Compound & Space group & System & Theory & Remark & Result & experiment \\
\hline
rock-salt HfC & Fm-3m & - & r2SCAN & - & lattice parameter along the a axis 4.634 Å; calculated density 12.71 g/cm3; mean nearest-neighbour (NN) spacing 2.317 Å & a = 4.638 Å, density = 12.67 g/cm³ (NaCl type, X-ray density) \\
SrAuPtSi₂ & No. 119 & - & r2SCAN & - & bulk resistivity × MFP, c direction 13.14 10⁻¹⁶ Ω m² & - \\
Mn₂OSe & No. 122 & - & r2SCAN & not the ground state; doubtful: the gap is so narrow that the bands may be inverted & m_h* (harmonic average over directions) 0.204 m_0 & - \\
Ca₂CdTe₃ & No. 164 & - & SCAN+rVV10 & - & m_h* (harmonic average over directions) 0.426 m_0 & - \\
HfPt₂In & No. 123 & - & SOGGA & - & minimum optical phonon frequency ω_min at the Γ point (imaginary modes negative) 65.34 cm-1 & - \\
MgPb₂Zn₂S₅ & No. 160 & - & PET-OMat-S (machine-learned potential) & - & minimum optical phonon frequency ω_min at the Γ point (imaginary modes negative) -32.06 cm-1 & - \\
Na₂Hf₂O₅ & No. 12 & - & PBE0 & - & theoretical band gap E_g 5.79 eV & - \\
Ti₃Si₄ & No. 139 & on the lattice of W3Si4 & HSE06 & - & density of states within about 0.2 eV of the Fermi energy 0.509 states/eV per atom & - \\
TaW4Mo & P-1 & - & BEEF-vdW & - & density of states within about 0.4 eV of the Fermi energy 0.413 states/eV per atom & - \\
AuSbO₄ & No. 82 & - & PBEsol & - & minimum optical phonon frequency ω_min at the Γ point (imaginary modes negative) 149.4 cm-1 & - \\
ordered Ba₀.₅Sr₀.₅CuSF & No. 99 & +3.6% shear strain between [110] and [001] & r2SCAN & without LO-TO splitting & highest-frequency Γ mode without LO–TO splitting 311 cm-1 & - \\
Li₂BaTiO₄ & No. 121 & - & PBEsol & - & bulk modulus 81 GPa & - \\